formula; symmetry; case; observed; theory; remark; theoretical lowest direct bandgap [eV]
hexagonal Ge₂Sb₂Te₅; P-3m1, no. 164; +3.6% shear deformation between [11-20] and [0001]; unstrained Ge2Sb2Te5 (hexagonal, P-3m1): optical gap 0.5 eV; GLLB-SC; doubtful: the k-points may have missed a band edge, or a crossing of bands; 0.506
CsTlF₃; Fm-3m, no. 225; -; -; HSE06@PBE; -; 3.847
ordered Mg₀.₂₅Zn₀.₇₅S; P3m1, no. 156; -; Mg0.25Zn0.75S (alloy, P63mc): band gap 3.95 eV (film, 300 K, optical transmission); DFT-PBEsol; -; 2.217
ordered Ge₂.₅Si₀.₅N₄; R-3m, no. 166; (0001) in-plane biaxial strain of +1.5%; -; PBE+D3(BJ); -; 1.732
ZrPtS4; P2/m; +3% uniaxial strain along [001], other dimensions held; -; PBE0@PBE; -; 2.290
Pb₃Ge₂Te₅; R-3m, no. 166; -; -; DFT (LDA); -; 0.541
MnTe; P6₃/mmc, no. 194; -; MnTe (NiAs type, P63/mmc): smallest direct gap 1.3 eV (approximate); DFT (r2SCAN); doubtful: the gap is so narrow that the bands may be crossed or inverted; 0.801
defect chalcopyrite CdGa₂Se₄; I-4, no. 82; -; smallest direct gap 2.32 eV (thiogallate, 300 K, allowed transition, optical); HSE06@PBE; -; 2.263
w-BN; P63mc; -; BN (hexagonal (layered), P63/mmc): smallest direct gap 6.42 eV (film, 300 K, photocurrent excitation spectroscopy); DFT (r2SCAN); -; 8.957
SiO₂; I4₁/amd, no. 141; -; SiO2 (P42/mnm): optical gap 8.75 eV (single crystal, 290 K, optical absorption threshold); HSE06+D3(BJ); -; 8.957
CdF₂; P4₂/mnm, no. 136; -; CdF2 (Fm-3m): smallest direct gap 8.7 eV; hybrid DFT (HSE06); -; 4.942
ordered In₀.₅Al₀.₅P; P-4m2, no. 115; -; In0.5Al0.5P (alloy, F-43m): smallest direct gap 2.69 eV (film, 5 K); hybrid DFT (HSE06); -; 2.382
Ga₆TeS₂Se₃; P321, no. 150; (0001) in-plane biaxial strain of -1.2%; -; PBE+D3(BJ); -; 1.316
ordered Na₀.₅Li₀.₅GaSe₂; C222₁, no. 20; using the NaLiAl₂Se₄ cell parameters; -; PBE+D3; -; 1.966
ordered Mg₀.₅Zn₀.₅Te; P-4m2, no. 115; -; -; DFT (r2SCAN); -; 2.103
8H-SiC; -; (0001) in-plane biaxial strain of +3%; unstrained SiC (cubic, F-43m): smallest direct gap 6.0 eV (300 K); HSE06@PBE; -; 3.850
SrI₂; Pnma, no. 62; uniaxial strain ε = +1.5% along [100]; -; DFT-PBE; -; 3.788
ScAlO₃; R3m, no. 160; uniaxial strain ε = +2% along [11-20]; -; DFT-PBE; -; 4.492
6H-ZnS; -; (0001) in-plane biaxial strain of +0.8%; unstrained ZnS (6H, P63mc): band gap 3.84 eV; GLLB-SC; -; 3.684
Al2AsSb; R3m; +1% biaxial strain in the (11-20) plane; -; HSE06@PBE; -; 0.832
ordered W₀.₇₅Mo₀.₂₅O₃; I4mm, no. 107; uniaxial strain ε = -2.4% along [110]; -; DFT (r2SCAN); -; 0.670
ordered W₀.₅Mo₀.₅O₃; Amm2, no. 38; (001) in-plane biaxial strain of +1%; -; DFT (r2SCAN); -; 1.833
HgZnSiSe₂S₂; P-4, no. 81; (110) in-plane biaxial strain of +1.5%; -; PBE0; -; 2.971
ordered W₀.₅Mo₀.₅Te₂; -; freestanding sheet; -; rev-vdW-DF2; -; 1.000
ordered Si₀.₅Ge₀.₅O₂; P2₁/c, no. 14; -; -; HSE06@PBE; -; 5.100
SnWO5; Pmn21; -; -; PBE0@PBE; -; 3.601
Li₂HCl; P4/mbm, no. 127; -; -; DFT (r2SCAN); -; 3.633
Sr2HfSnO6; P4/mmm; at 16 GPa; -; HSE06@PBE; -; 5.520
Pb₄SnSe₅; I4/mmm, no. 139; biaxially strained by +3% in the (001) plane, cell otherwise fixed; -; DFT-PBEsol; doubtful: the gap is so narrow that the bands may be crossed or inverted; 0.064
ordered TiPtGe₀.₅Si₀.₅; R3m, no. 160; -; -; optB88-vdW; -; 1.252
3R-MoSSe; -; -; -; GW (G₀W₀@PBE); -; 2.148
IrHf2NbO8; Cmm2; -; -; DFT-PBEsol; -; 0.643